First-principles data

Sr3LuBi3 (R3c) by r2SCAN+rVV10 → magnetic moment per atom 0.00 μ_B/atom
Pt2Au2Be (P6_3/mmc) by r²SCAN → formation energy from the elements -0.30 eV per atom
graftonite Fe3(PO4)2 (P21/c) by HSE06, on the structure from r2SCAN+U → electronic part of the relative permittivity (ε_el) 3.05
LiNbB4 (P6/mmm), (0001) surface by r²SCAN → surface energy 0.78 J/m^2
YSbS3 (Pnma) by r²SCAN → magnetic moment per atom 0.00 μ_B/atom
ordered Ga0.2Al0.8P (Cmc2_1) by r2SCAN+rVV10 → ρ 2.71 g/cm3, E_hull (compound itself excluded from the hull) 8 meV per atom, cohesive energy E_c 4.25 eV per atom
SnONH (Pnma) by HSE06+D3 → magnetic moment per atom 0.00 μ_B/atom
post-perovskite CaIrO3 by r²SCAN → V/N 11.3 Å3/atom [lab value: volume = 11.29 Å³/atom (2 K, diffraction)]
Be3PdTe4 (P4_2/mmc), temperature: 300 by HSE06 → lattice part of the thermal conductivity parallel to c at 300 K (Boltzmann transport theory, HSE06 hybrid DFT) 9.48 W m⁻¹ K⁻¹
MgCd2As2 (P-3m1) by TASK → theoretical direct–fundamental bandgap difference (TASK) 0.08 eV
BaNiTe2 (Cmcm) by r²SCAN → elastic shear modulus 15 GPa, E-modulus 38 GPa
HgSn2Ge4SiAs2 (I-4m2), (001) slab by r²SCAN → ionisation energy 4.31 eV